ThSr₆O₈ (space group Fm3̄m, cubic)
functional: DFT (r2SCAN)
energy of formation: -3.15 eV/atom

Fe₄HfGe₂ (space group Pnnm, orthorhombic)
functional: DFT (r2SCAN)
largest atomic moment: 2.66 μB
size of the spin polarisation at Fermi level: 3 %

Be₂BaGe₂O₇ (space group Pmn2₁, orthorhombic)
functional: DFT (r2SCAN)
calculated band gap: 4.94 eV

Mn₂LaAsF₄ (space group I4̄m2, tetragonal)
functional: r²SCAN+U
volume: 18.4 Å³/atom

α-plumbic oxide (space group Pbcn, orthorhombic)
functional: r²SCAN+rVV10
density: 9.79 g/cm³
energy above competing phases: -57 meV/atom
cohesive energy: 3.96 eV/atom
experiment: density = 9.8 g/cm³ (α, columbite, X-ray density); PbO2 (tetragonal, P42/mnm): cohesive energy = 3.3235 eV per atom (0 K)

silver orthomolybdate (space group Fd3̄m, cubic)
functional: hybrid DFT (HSE06)
calculated band gap: 3.60 eV
experiment: optical gap = 3.38 eV (the highest of five samples, the lowest being 3.30 eV, at an unstated temperature, by diffuse reflectance, on a powder)

MoTiMn₂O₆ (space group P1, triclinic)
functional: r²SCAN+U
density: 5.14 g/cm³

Cr2O(PO4) (space group C2/c)
functional: a study of an altermagnet's splitting in HSE06 (with r²SCAN+U's k-mesh correction)
mean altermagnetic splitting in HSE06: 0.057 eV

Mn₄LaB₄ (space group P4₂/n, tetragonal)
functional: DFT-PBE
energy of formation: -0.38 eV/atom

BiCeBa₂O₆ (space group R3̄, rhombohedral), NM calculation
functional: r²SCAN+U
energy of formation: -2.77 eV/atom

Ta5Sb4 (space group I4/m)
functional: DFT-PBE
volume: 21.3 Å³/atom
experiment: volume = 20.62 Å³/atom (293 K, diffraction)

RhKF₆ (space group R3̄, rhombohedral)
functional: DFT (r2SCAN)
volume: 14.3 Å³/atom

WSi2N4 (space group P63/mmc)
functional: r²SCAN+rVV10
volume: 10.2 Å³/atom

Ta₂Ba₃O₈ (space group R3̄m, rhombohedral)
functional: an optimally tuned hybrid (PBE-based)
tuned share of exact exchange at short range: 26.2 %
spread of the Wannier function that it's tuned on: 1.19 Å²

ordered Rb₀.₇₅K₁.₂₅O (space group P4̄3m, cubic)
functional: DFT (r2SCAN)
volume: 23.1 Å³/atom

V₂Cr₂N₅ (space group I4/mmm, tetragonal)
functional: DFT (r2SCAN)
density: 5.47 g/cm³
energy above competing phases: 142 meV/atom
cohesive energy: 5.32 eV/atom
states at Fermi level: 0.48 per eV per atom